Simulation summary

| Formula | Symmetry | Case | Theory | Remark | Result | observed |
|---|---|---|---|---|---|---|
| Mn4CaSr2O8 | Cmmm | - | PBE+U | - | magnetization M 1.2 μB per atom | - |
| ordered Sn0.125Si0.375Ge0.5 | P-43m | - | DFT-LDA | - | theoretical band-gap energy 0.4 eV | - |
| In2Zn3Te6 | P3m1 | - | PBE+D3(BJ) | - | volume 31 Å^3/atom | - |
| TiCrBi | P-62m | - | rev-vdW-DF2 | doubtful: it includes the strain energy of another functional's geometry | E_f 0.3 eV per atom | - |
| NiPd | P-6m2 | - | PBE+D2 | - | theoretical band-gap energy 0.0 eV | - |
| BiNaS2 | I41/amd | ε_biax = +2% in the (001) plane | PET-OMat-S (machine-learned potential) | - | strain energy per atom 7.903 meV/atom; average in-plane stress (tensile positive) 2.488 GPa | - |
| B2 MnNi | Pm-3m | -1.2% biaxial strain in the (110) plane | DFT (PBE) | not the ground state | mass per unit volume 7.886 g/cc; avg. NN distance rNN 2.478 Å; d_min(Ni–first shell) 2.478 Å; first-shell Ni bond distance (max.) 2.514 Å; εzz (z normal to the (110) plane) 0.925 % | - |
| ordered Mg0.5Zn0.5Sn2O5 | Amm2 | - | DFT-LDA | - | volume 13 Å^3/atom | - |
| rutile GeO2 | P42/mnm | +1% biaxial strain in the (100) plane | MACE-MPA-0 (machine-learned potential) | - | strain energy per atom 2.271 meV/atom; average in-plane stress (tensile positive) 3.739 GPa | - |
| ordered ZnS0.25Se0.75 | P1 | Cm atomic arrangement with 42% mixed pairs | DFT (r2SCAN) | - | volume 22 Å^3/atom | - |
| anatase TiO2 | - | -3% biaxial strain parallel to (100), zero out-of-plane strain | SevenNet-l3i5 (machine-learned potential) | without LO-TO splitting | top zone-centre optical mode 654 cm-1 | unstrained TiO2 (anatase, I41/amd): highest zone-centre phonon = 639 cm⁻¹ (powder, Raman) |
| Al6CoRu3 | P3m1 | - | AM05 | - | volume 15 Å^3/atom | - |
| rocksalt HfN | Fm-3m | - | optB88-vdW | - | volume 12 Å^3/atom | volume = 11.53 Å³/atom (diffraction) |
| rhombohedral KAsF6 | R-3 | +3% uniaxial strain along [11-20] | GW (G0W0@PBE) | - | theoretical minimum direct band gap 9.754 eV | - |
| ordered Zr0.5Ti0.5S2 | P-4m2 | at 4 GPa | GFN1-xTB (tight binding) | - | volume 18 Å^3/atom | - |
| NbLaO4 | I41/a | at 6 GPa | DFT (PBE) | - | a-axis lattice constant 5.361 Å; cell length c 11.46 Å; mass per unit volume 5.967 g/cc; avg. NN distance rNN 1.970 Å; d_min(La–first shell) 2.474 Å; first-shell La bond distance (max.) 2.481 Å | NbLaO4 (monoclinic, C2/c) at ambient pressure: density = 5.906 g/cm³ (powder, X-ray density, XRD unit cell) |